Calculated properties

triclinic CrCu7Y24O48 (#2) / r2SCAN+U / shear modulus: 68 GPa / Young's modulus: 177 GPa
CuGa8(BF4)7F4 (P1) / r2SCAN / formation energy: -2.52 eV/atom
cubic Zn3Hf3O (#227) / r2SCAN / formation energy: -0.96 eV/atom
Ag3SeF2 (P21/c), (10-2) surface, slab: large / the study of adsorption in HSE06+D4 (starting from r2SCAN+rVV10's structures) / adsorption energy of CO by HSE06+D4: -0.50 eV
orthorhombic Ti3Y2O9 (#62), La(Ti) defect / the study of a defect (r2SCAN, against HSE06's band edges) / defect's formation energy in mid-gap, under the growth that favours it: 3.79 eV
orthorhombic ZrCa2O4 (#55) / PBE0 / volume: 13.2 Å³/atom
tetragonal InScS3 (#141), neutral V(In) defect, In-rich / r2SCAN / formation energy: 4.34 eV
monoclinic Ga2Ag5 (#15) / r2SCAN+rVV10 / formation energy: 0.00 eV/atom
inverse spinel nickel ferrite (#74) / r2SCAN+U / formation energy: -1.60 eV/atom; vs lab value: NiFe2O4 (Fd-3m): formation enthalpy = -1081.1 kJ/mol
hexagonal GaSc3 (#194) / PBEsol / mean energy of a set of vacancies: 1.26 eV
Ag8Cd4Si4Te7Se8S (P1) / G0W0 with spin-orbit coupling / calculated band gap: 1.32 eV
orthorhombic CrBiCa2O6 (#36) / r2SCAN+rVV10 (remark: the magnetic order is undecided) / net magnetic moment: 0.10 μB/atom
Y16CrSe15S16 (Cm) / HSE06 / calculated band gap: 0.00 eV
monoclinic SnCdAg2Se2S2 (#7), carriers: holes / HSE06 with spin-orbit coupling where it matters, at 300 K / density-of-states mass of the holes in HSE06: 0.94 mₑ
tetragonal InZn4Cu15(115) (#123) / r2SCAN / surface energy: 1.32 J/m2
hexagonal Sn3Sc5 (#193) / r2SCAN+rVV10 / net magnetic moment: 0.00 μB/atom
cubic TlNi6Y12 (#204) / r2SCAN / volume: 24.2 Å³/atom
monoclinic Hf2Na6O7 (#15) / r2SCAN+rVV10 / bulk modulus: 94 GPa
tetragonal BiPd2Tb5 (#140) / r2SCAN / formation energy: -0.78 eV/atom
rhombohedral BiNa2Cs2(01-18) (#166) / r2SCAN+rVV10 / surface energy: 0.19 J/m2
orthorhombic Fe6SiB2(100) (#71) / r2SCAN / surface energy: 2.41 J/m2
tetragonal SnMgCu2Te4 (#121) / r2SCAN / formation energy: -0.38 eV/atom
rhombohedral bismuth telluride (#166) / r2SCAN+rVV10 / shear modulus: 18 GPa / Young's modulus: 45 GPa; vs lab value: shear modulus = 18 GPa (polycrystal, 300 K, resonant ultrasound), Young's modulus = 32 GPa
tetragonal CrZr5Sb2(100) (#140) / RPBE / adsorption energy of whole N2 in RPBE: -2.51 eV
orthorhombic Cr4Zr2Si5(001) (#72), no spin / r2SCAN / surface energy: 2.09 J/m2
perovskite gadolinium scandate(001) / r2SCAN+rVV10 / surface energy: 1.73 J/m2
CdIn4As4Se (Cm) / r2SCAN / calculated band gap: 0.22 eV
monoclinic AlGa3Ca3 (#12) / r2SCAN / shear modulus: 31 GPa / Young's modulus: 76 GPa
monoclinic GaCdCuS3 (#8), Cr(Ga) defect / the study of a defect in HSE06 (with r2SCAN's lattice and size correction) / defect's deepest level by HSE06, from the nearer band edge: 0.60 eV
tetragonal Ni2ThGe2 (#139) / r2SCAN / calculated band gap: 0.00 eV
Sn2O3 (R-3) / HSE06 / calculated least direct gap: 3.47 eV / calculated band gap with spin-orbit coupling: 3.45 eV
orthorhombic Au2GeO3(110) (#19) / r2SCAN (remark: perhaps lowered by a distortion) / surface energy: 0.43 J/m2